Simulation summary

r²SCAN+rVV10 gives Co2RhTa4Se12 (C2/m) a volume of 21.2 Å³ per atom. r²SCAN+U gives monoclinic YbMnF5 (C2/c, No. 15) a volume of 15.0 Å³ per atom. r2SCAN meta-GGA predicts that BaSr5Zn4 (P4/mmm) has a volume of 34.9 Å³ per atom. r²SCAN+rVV10 predicts that monoclinic HgPdBr6 (C2/m, No. 12) has a volume of 27.9 Å³ per atom. r2SCAN meta-GGA predicts that Ra2SrReO6 (R-3) has a volume of 16.2 Å³ per atom. r2SCAN meta-GGA predicts that hexagonal HfRhSn (P-62m, No. 189) has a volume of 18.7 Å³ per atom. r2SCAN meta-GGA gives monoclinic Mg8Pd2Si (C2/m, No. 12) a volume of 19.2 Å³ per atom. r2SCAN meta-GGA gives monoclinic CsCN3O6 (P2_1/c, No. 14) a volume of 14.6 Å³ per atom. When it is measured, the volume is 14.37 Å³/atom (163 K, diffraction). r2SCAN meta-GGA gives RhPd2AgIn4 (R-3m) a volume of 17.7 Å³ per atom. r2SCAN meta-GGA gives SrPtZn2Ge (Imm2) a volume of 19.7 Å³ per atom. r²SCAN+rVV10 gives triclinic C16H22N4NiO10S2 (P-1, No. 2) a volume of 9.5 Å³ per atom. r2SCAN meta-GGA predicts that MgTi5S10 (P-1) has a volume of 19.5 Å³ per atom. r2SCAN meta-GGA predicts that monoclinic ordered Li2Sn0.5Si0.5O3 (C2, No. 5) has a volume of 8.8 Å³ per atom. r2SCAN meta-GGA gives SrAgZn3 (Cmcm) a volume of 20.9 Å³ per atom. r2SCAN meta-GGA predicts that tetragonal Ni9CuGe2 (P4/mmm, No. 123) has a volume of 10.9 Å³ per atom. r²SCAN+rVV10 gives monoclinic Sb4Se3SI4 (Pm, No. 6) a volume of 31.6 Å³ per atom. r²SCAN+rVV10 gives monoclinic K2Cu2Br7 (C2/m, No. 12) a volume of 27.6 Å³ per atom. r²SCAN+U predicts that K2Pu2O7 (P21/m) has a volume of 16.0 Å³ per atom. r²SCAN+U predicts that trigonal CaInPuCl6 (P-31c, No. 163) has a volume of 33.0 Å³ per atom. r2SCAN meta-GGA gives tetragonal La3Zn2Al (P4/mmm, No. 123) a volume of 26.9 Å³ per atom. r2SCAN meta-GGA predicts that BaLaPt2 (R-3m) has a volume of 29.6 Å³ per atom. r2SCAN meta-GGA predicts that orthorhombic Pt4B (Ccce, No. 68) has a volume of 14.3 Å³ per atom. r2SCAN meta-GGA predicts that orthorhombic Eu2Rh5B4 (Fmmm, No. 69) has a volume of 13.9 Å³ per atom. Measurements on it find a volume of 13.91 Å³/atom (diffraction). r2SCAN meta-GGA gives triclinic Ba2PbYbO6 (P-1, No. 2) a volume of 15.6 Å³ per atom. r²SCAN+rVV10 predicts that triclinic C12H12AuClF6N3P (P-1, No. 2) has a volume of 10.3 Å³ per atom. r2SCAN meta-GGA predicts that hexagonal Y3NiPt2In3 (P-62m, No. 189) has a volume of 21.0 Å³ per atom. r²SCAN+rVV10 gives orthorhombic Tl2Pa2Se5 (Cmce, No. 64) a volume of 27.9 Å³ per atom. r2SCAN meta-GGA gives tetragonal Y2VIr4Si3 (P-4m2, No. 115) a volume of 16.8 Å³ per atom. r²SCAN+U gives tetragonal CrGeMoO6 (P4_2nm, No. 102) a volume of 10.1 Å³ per atom. r2SCAN meta-GGA predicts that rhombohedral K2Hf3OF12 (R-3m, No. 166) has a volume of 13.5 Å³ per atom. In the lab, K2Hf3OF12 (R-3m) shows a volume of 13.51 Å³/atom (293 K, diffraction). r2SCAN meta-GGA gives trigonal Ni13ZnGe8 (P3_121, No. 152) a volume of 12.0 Å³ per atom. r2SCAN meta-GGA predicts that hexagonal BaPt4B (P6/mmm, No. 191) has a volume of 17.4 Å³ per atom.